1. SbNbO4 in Cmmm, at 4 GPa: DFT-PBE calculated band gap 0.61 eV; vs measured: SbNbO4 (Pna21) at ambient pressure: band gap = 3.1 eV (powder, diffuse reflectance)
2. LuSBr in No. 59: vdW-DF-C09 calculated band gap 2.52 eV
3. PbBr₂ in No. 156: rVV10 calculated band gap 2.22 eV; vs measured: PbBr2 (Pnma): optical gap = 3.93 eV (8 K, two-photon excitation spectroscopy)
4. AlN in No. 194, starting from the NiAs-type structure: HSE06+D3(BJ) calculated band gap 6.24 eV; vs measured: AlN (phase not stated): band gap = 6.0 eV (gate dielectric)
5. In₄PAs₂Sb in No. 156, P3m1-ordered, unlike-pair fraction 40%: DFT-PBEsol calculated band gap 0.00 eV
6. α-Ga₂O₃ in No. 167, -1% [0001] uniaxial strain: HSE06@PBE calculated band gap 4.43 eV; vs measured: unstrained Ga2O3 (α, corundum, R-3c): band gap = 5.1 eV
7. delta-GaSe in No. 186, (0001) in-plane biaxial strain of +2.4%, no out-of-plane cell relaxation: PBE+D4 calculated band gap 0.34 eV; vs measured: GaSe (P63mc): band gap = 3.5 eV (film, 1 layer, 77 K, scanning tunnelling spectroscopy)
8. C40 NbSi₂: revPBE calculated band gap 0.00 eV; vs measured: band gap = 0 eV (a metal, no gap)